Simulation summary

Compound, Space group, Theory, Volume [Å³/atom], expt.
NiMn12Cl24F2, "P-3, No. 147", r2SCAN+U, 22.5, -
BaC6, P63/mmc, r2SCAN, 12.2, -
double perovskite Ba2NdMoO6, "I4/m, No. 87", PBE, 15.8, Ba2NdMoO6 (P-1): volume 15.36 Å³/atom (diffraction)
CaCd2Al2, "I4/mmm, No. 139", r2SCAN, 22.4, -
BaRu2O6, "Fm-3m, No. 225", r2SCAN, 13.0, -
Na2Al3Ti2O9, "Cm, No. 8", r2SCAN, 11.8, -
Ta2MoC3, "P-3m1, No. 164", r2SCAN, 10.9, -
CuRhTe, "P4/nmm, No. 129", r2SCAN+rVV10, 16.4, -
HClO3, P1, r2SCAN+D4, 14.3, -
Cs2Li2GeO4, "P-1, No. 2", r2SCAN, 16.7, volume 16.72 Å³/atom (diffraction)
Tm2Pd3PtSn2, R3m, PBE, 19.2, -
chalcopyrite cadmium germanium arsenide, "I-42d, No. 122", r2SCAN, 25.3, -